Q: What does r2SCAN give for B2 scandium antimonide?
A: The volume is 23.8 Å³/atom.
Experimentally, ScSb (Fm-3m) has a volume of 25.05 Å³/atom (diffraction).

Q: What does PET-OMat-S+D3(BJ) (machine-learned potential) give for Mg4Sn3S7 (Imm2, no. 44) (at 2 GPa)?
A: The volume is 19.7 Å³/atom.

Q: What does HSE06 give for tetragonal silver gallium sulfide (-1.6% biaxial strain in the (110) plane)?
A: The volume is 21.3 Å³/atom.
In the lab, unstrained AgGaS2 (I-42d) shows a volume of 21.15 Å³/atom (diffraction).

Q: What does r2SCAN give for L21 MnCo2Ge (+1.6% biaxial strain in the (001) plane)?
A: The volume is 11.7 Å³/atom.

Task: estimate the r2SCAN result for Pd2HfGe2 (I4/mmm, no. 139).
Answer: volume 16.7 Å³/atom

Task: estimate the MACE-MPA-0 (machine-learned potential) result for platinum(II) oxide (PtO) (P6_3mc, no. 186).
Answer: volume 12.8 Å³/atom
As measured, PtO (P42/mmc) has a volume of 12.34 Å³/atom (diffraction).

Q: What does r2SCAN give for EuPt (P63/mmc)?
A: The volume is 25.6 Å³/atom.

Task: estimate the PET-OMat-S (machine-learned potential) result for Pd6NiBi (P4/mmm, no. 123) (+1% uniaxial strain along [001]).
Answer: volume 16.0 Å³/atom

Task: estimate the GFN1-xTB (tight binding) result for Pb4SnSe2Te3 (Imm2, no. 44).
Answer: volume 27.6 Å³/atom

Task: estimate the r²SCAN+D3(BJ) result for TaSeS (R3m, no. 160) (R3m order with 25% unlike pairs).
Answer: volume 20.7 Å³/atom

Q: What does r2SCAN give for TiPtSi2 (Pmmm, no. 47) (-2% uniaxial strain along [010])?
A: The volume is 14.2 Å³/atom.

Q: What does SevenNet-l3i5 (machine-learned potential) give for Gd3SbO3 (C2/m, no. 12) (remark: not the ground state)?
A: The volume is 19.6 Å³/atom.
As measured, Gd3SbO3 (C2/m) has a volume of 19.30 Å³/atom (293 K, diffraction).

Task: estimate the PBEsol result for CrB-type manganese monoboride (+2% biaxial strain in the (001) plane).
Answer: volume 8.3 Å³/atom
Measurements on unstrained MnB (Pnma) find a volume of 8.58 Å³/atom (diffraction).

Q: What does PBEsol give for ScTi3Bi2P2 (P3m1, no. 156) (P3m1 order with 24% unlike pairs)?
A: The volume is 19.1 Å³/atom.

Task: estimate the WC result for HfPdAg (I4mm, no. 107).
Answer: volume 17.3 Å³/atom

Q: What does MACE-MPA-0 (machine-learned potential) give for Ba2Pd2TeSeO12 (C2, no. 5)?
A: The volume is 15.4 Å³/atom.